Calculated properties

With rev-vdW-DF2, we obtain for an ultrathin sheet of manganese thiogallate (MnGa₂S₄) (R3m) (layer count 1) a theoretical E_g of 0.00 eV. When bulk MnGa2S4 (I-4) is measured, the band gap is 3.47 eV (single crystal, in the basal plane, spectroscopic ellipsometry).
With r²SCAN, we obtain for the Fe1 K1 Mo2 O8 (10-10) surface (P-3m1) (slab thickness = 14.8 Å) (remark: doubtful: two programs disagree under PBEsol) a theoretical E_g of 1.05 eV.